Calculated properties

We ran HSE06 on Ba2MgS3 (P-3m1, no. 164) and found that its calculated energy gap is 2.95 eV.
We ran GW (G0W0@PBE) on MgO2Zn (I-42d, no. 122) ((001)-plane biaxial strain: +1.5%) and found that its calculated energy gap is 3.72 eV. As measured, MgO2Zn (alloy, P63mc) has a band gap of 4.5 eV (film).
We ran optB86b-vdW on C5H4Br2OS2 (C2/c) and found that its calculated energy gap is 2.49 eV.
We ran HSE06+D3(BJ) on 1T-ZrTe2 (P-3m1) (-0.8% uniaxial strain along [1-100]) and found that its calculated energy gap is 0.00 eV.
When MgHg2S3 (Cm) (Cm order) is calculated with LAK, the calculated energy gap is 1.07 eV.
We ran WC on Au2Zr (Cmmm, no. 65) and found that its calculated energy gap is 0.00 eV.
When CuInCr4Se8 (F-43m) (spins tetrahedral) is calculated with LDA, the calculated energy gap is 0.23 eV.
When Cl4GaHg (P-1, no. 2) is calculated with mBJ, the calculated energy gap is 3.72 eV.